When Mo4InC2As in P-6m2 is calculated with LDA (VWN), the DOS near EF (about ±0.2 eV) is 0.598 states/eV per atom.
We ran AM05 on tetragonal LiAu in P4/mmm, No. 123 (superlattice period 3 + 3) and found that its V/N is 16 Å³ per atom.
We ran PBEsol on hexagonal AgCuGa₂O₄ in P6̄m2, No. 187 ((0001) in-plane biaxial strain of -1.2%) and found that its V/N is 11 Å³ per atom.
When BaAg2SnS2Se2 in C2 (+2% biaxial strain in the (001) plane) is calculated with HSE06, the longest Ag–neighbour distance in the first coordination sphere is 3.158 angstrom and the out-of-plane strain normal to (001) is -1.496 %.
When triclinic InGa₅N₄As₂ in P1, No. 1 is calculated with HSE06, the DOS near EF (about ±0.4 eV) is 0.030 states/eV per atom and the mixing energy relative to In₃N₂As and Ga₃N₂As in the Imm2 structure is 4.498 meV per atom.
When rhombohedral CsSbCl₆ in R3̄, No. 148 ((0001) in-plane biaxial strain of +1.2%) is calculated with r2SCAN (remark: without LO-TO splitting), the highest optical phonon frequency at Γ is 322 cm⁻¹.
We ran r2SCAN on monoclinic CsKLi₂ZrSe₄ in P2, No. 3 (uniaxial [100] strain of -3%) and found that its V/N is 31 Å³ per atom.
We ran PET-OMAD-S (machine-learned potential) on monoclinic Ba₂CN₂Cl₂ in C2/m, No. 12 and found that its VRH shear modulus G is 11.40 GPa, its VRH Young's modulus is 31.07 GPa, its Poisson's ratio νH in the Hill approximation is 0.363, its vL (polycrystal) is 3.741 km/s, its transverse sound velocity vt of the polycrystalline aggregate is 1.734 km/s and its ΘD (elastic) is 201.2 K.
We ran HSE06 on Y3Pd2Zn in P4/mmm and found that its DOS near EF (about ±0.2 eV) is 0.505 states/eV per atom.
We ran PET-OMat-S (machine-learned potential) on tetragonal LuPd₂Ag in P4/mmm, No. 123 and found that its incompressibility is 117 GPa.
We ran PBEsol on cubic Na₂PdH₆ in Fm3̄m, No. 225 (+3% axial strain along [001] at fixed cross-section) and found that its lowest optical phonon frequency at Γ (imaginary shown as negative) is 131.0 cm⁻¹, its average electronic part of the relative permittivity is 3.563, its n∞ (orientational average) is 1.888 and its refractive index difference ne − no is -0.003.
We ran PBEsol on cubic Cs₂SrZnBr₆ in Fm3̄m, No. 225 and found that its V/N is 34 Å³ per atom.
When orthorhombic ScIn₂Ga₂N₅ in Imm2, No. 44 is calculated with BEEF-vdW, the average electron effective mass is 0.14 m_0.
When LiBiS2 in R-3m (+1.5% biaxial strain in the (0001) plane) is calculated with r2SCAN, the out-of-plane strain normal to (0001) is -1.032 %.
We ran mBEEF on Rb2TlAsO4 in Imm2 and found that its calculated energy band gap is 3.9 eV.
When AgInTe2O8 in C2/m (+3% biaxial strain in the (001) plane, other dimensions held) is calculated with PET-MAD-S 1.6 (machine-learned potential) (remark: doubtful: it relaxed to a cell whose proportions differ from the given one's by over 8%), the strain energy per atom is 10.99 meV per atom and the half-trace of the in-plane stress tensor (compression negative) is 3.506 GPa.
We ran PBEsol on orthorhombic SrLaNaSSe₂ in Cmcm, No. 63 and found that its ΔHf is -1.7 eV/atom.
We ran optB88-vdW on trigonal TiSi₄C₅ in P3m1, No. 156 and found that its directionally averaged hole effective mass (harmonic mean) is 0.754 m_0.
When CdIn2S4 in I-42m is calculated with PET-OMAD-S+D3(BJ) (machine-learned potential), the V/N is 24 Å³ per atom. Experiment gives CdIn2S4 (Fd-3m) a volume of 22.48 Å³/atom (diffraction).
When Y2MnRe3Al4C2 in Fmmm is calculated with r2SCAN (remark: without LO-TO splitting), the highest optical phonon frequency at Γ is 808 cm⁻¹.
We ran MN15-L on orthorhombic InAl₂P₂As in Imm2, No. 44 (remark: doubtful) and found that its directionally averaged hole effective mass (harmonic mean) is 0.518 m_0.
When orthorhombic SrHN in Cmcm, No. 63 is calculated with PBEsol, the directionally averaged hole effective mass (harmonic mean) is 0.519 m_0.
When rhombohedral ZnCd₄S₂Se₃ in R3m, No. 160 ((0001) in-plane biaxial strain of +2%) is calculated with PBEsol, the V/N is 26 Å³ per atom.
When triclinic WSCl₄ in P1̄, No. 2 is calculated with LDA (remark: doubtful: it includes the strain energy of another functional's geometry), the ΔHf is -1.0 eV/atom.
When tetragonal CaAu₂As₂ in I4/mmm, No. 139 is calculated with PBEsol, the DOS near EF (about ±0.2 eV) is 0.315 states/eV per atom, the C11 is 103.5 GPa, the C12 is 62.59 GPa, the C13 is 79.01 GPa, the C33 is 133.7 GPa and the C44 is -5.73 GPa.
We ran LDA on rhombohedral La₃FeBi in R3m, No. 160 and found that its V/N is 27 Å³ per atom.
We ran r2SCAN on zinc-blende BeO and found that its a-axis lattice constant is 3.801 angstrom, its density is 3.024 g/cm3, its nearest-neighbor distance averaged over all atoms is 1.646 angstrom and its avg. distance from O to its 4 NNs is 1.646 angstrom. Experimentally, BeO (P63mc) has a density of 3000 kg/m³ (300 K).
When SrNa6F8 in R-3 (on the lattice of SrAg6F8) is calculated with HSE06, the calculated energy band gap is 7.4 eV.
When monoclinic VTaNbC₃ in C2, No. 5 is calculated with r2SCAN, the V/N is 11 Å³ per atom.
We ran r2SCAN on trigonal Cr₂Fe in P3̄m1, No. 164 (under an applied pressure of 2.5 GPa) (remark: doubtful) and found that its net magnetic moment μ is 0.6 μB/atom.
When orthorhombic LiMg₂Ir₃Ni₃Ga₃ in Imm2, No. 44 is calculated with r2SCAN, the DOS near EF (about ±0.4 eV) is 0.315 states/eV per atom, the Γ-point frequency of the computational cell's topmost phonon branch is 463.0 cm⁻¹ and the mixing energy relative to MgIrNiGa and LiIrNiGa in the F4̄3m structure is -5.028 meV per atom.
When rhombohedral CdIn₄P₄Se in R3m, No. 160 (sheared by +3.6% between the [11̄00] and [112̄0] axes) is calculated with evGW0@r²SCAN, the calculated energy band gap is 1.2 eV.